First-principles data

Calculations on rock-salt SnSe in Fm-3m, No. 225 with RPBE yield a V/N of 29 Å3/atom. In experiments on SnSe (Fm-3m), the volume is 27.27 Å³/atom (diffraction). With MACE-MPA-0 (machine-learned potential), we obtain for anti-ThCr2Si2-type BiEr2O2 a V/N of 20 Å3/atom. With RPBE, we obtain for rock-salt HfN a V/N of 12 Å3/atom. Experiment gives it a volume of 11.53 Å³/atom (diffraction). With GGA-PBE, we obtain for SnSi2C3 in Imm2, No. 44 a V/N of 15 Å3/atom. Calculations on GeSi5 in C2/m, No. 12 with GGA-PBEsol yield a V/N of 20 Å3/atom. Calculations on Mo2SeTe3 in Imm2, No. 44 with rev-vdW-DF2 yield a V/N of 24 Å3/atom. With GGA-PBE, we obtain for thortveitite (Sc2Si2O7) (+1% biaxial strain in the (001) plane) a V/N of 12 Å3/atom. As measured, unstrained Sc2Si2O7 (C2/m) has a volume of 11.47 Å³/atom (diffraction). With GGA-PBEsol, we obtain for Ta3AlC2 in P63/mmc (+1% biaxial strain in the (0001) plane) a V/N of 13 Å3/atom. In the lab, unstrained Ta3AlC2 (P63/mmc) shows a volume of 13.32 Å³/atom (293 K, diffraction). With GGA-PBEsol, we obtain for TiSiO4 in P2, No. 3 (-3% biaxial strain in the (100) plane) a V/N of 15 Å3/atom. Calculations on Pb2SSe in P4mm, No. 99 with LDA yield a V/N of 26 Å3/atom. With PET-MAD-S 1.6+D3(BJ) (machine-learned potential), we obtain for In5PAs4 in I-4, No. 82 (-1% uniaxial strain along [100]) a V/N of 27 Å3/atom. Calculations on hexagonal BN with rev-vdW-DF2 yield a V/N of 9 Å3/atom. Experimentally, it has a volume of 9.04 Å³/atom (diffraction). Calculations on Sc4Y3N7 in R-3m, No. 166 (R-3m order with 29% unlike pairs) with PET-MAD-S 1.6 (machine-learned potential) yield a V/N of 13 Å3/atom. Calculations on Mg3ZnTe4 in Cmmm with r²SCAN yield a V/N of 26 Å3/atom. Calculations on GaAlIn4As2Sb4 in Cm, No. 8 with PET-MAD-S 1.6 (machine-learned potential) yield a V/N of 31 Å3/atom. With PET-OMAD-S+D3(BJ) (machine-learned potential), we obtain for In2ZnSe4 in Fmm2, No. 42 a V/N of 25 Å3/atom. Measurements on In2ZnSe4 (I-4) find a volume of 26.60 Å³/atom (diffraction). With PBE+D3(BJ), we obtain for Ga3InO6 in R3, No. 146 (+2.4% uniaxial strain along [0001]) a V/N of 11 Å3/atom. Calculations on TiFe in Pm-3m with GGA-PBEsol yield a V/N of 12 Å3/atom. Experimentally, TiFe (Pm-3m) has a volume of 13.18 Å³/atom (diffraction). Calculations on HfSrO3 in Imma, No. 74 (-1% uniaxial strain along [100]) with AM05 yield a V/N of 13 Å3/atom. With rVV10, we obtain for WTaS2Se2 in P3m1, No. 156 (+1.5% biaxial strain in the (0001) plane) a V/N of 21 Å3/atom. With CHGNet 0.3.0 (machine-learned potential), we obtain for TaCrO4 in I41md, No. 109 (+2.4% biaxial strain in the (110) plane) a V/N of 11 Å3/atom. Calculations on Sn2LaKO6 in P4/mmm, No. 123 with CHGNet 0.3.0+D3(BJ) (machine-learned potential) yield a V/N of 14 Å3/atom. Calculations on antifluorite Mg2Si with GGA-PBEsol yield a V/N of 21 Å3/atom. In the lab, it shows a volume of 21.34 Å³/atom (diffraction). Calculations on TiHfY2O7 in Cm, No. 8 (-2% biaxial strain in the (010) plane) with SevenNet-l3i5+D3(BJ) (machine-learned potential) yield a V/N of 15 Å3/atom. With SevenNet-l3i5 (machine-learned potential), we obtain for SnBi2PbO6 in R3, No. 146 a V/N of 16 Å3/atom. Calculations on Al3Ga2P5 in I-4m2, No. 119 (at 6 GPa) with r²SCAN yield a V/N of 19 Å3/atom. Calculations on Mn3SnN in R-3m (at 4 GPa) with GGA-PBE yield a V/N of 12 Å3/atom. With PET-MAD-S 1.6 (machine-learned potential), we obtain for Al2PtRh in P4/mmm, No. 123 (-2.25% biaxial strain in the (001) plane) a V/N of 14 Å3/atom. Calculations on ZnHgSTe in Pmm2, No. 25 (+0.8% biaxial strain in the (001) plane) with Stillinger-Weber (force field) yield a V/N of 27 Å3/atom. Calculations on GaAl5P6 in P3m1 with GGA-PBEsol yield a V/N of 20 Å3/atom. Calculations on GaAuF4 in Cmmm, No. 65 with PET-MAD-S 1.6+D3(BJ) (machine-learned potential) yield a V/N of 14 Å3/atom. With GGA-PBEsol, we obtain for NiAlW2 in Pmm2, No. 25 (at 8 GPa) a V/N of 14 Å3/atom.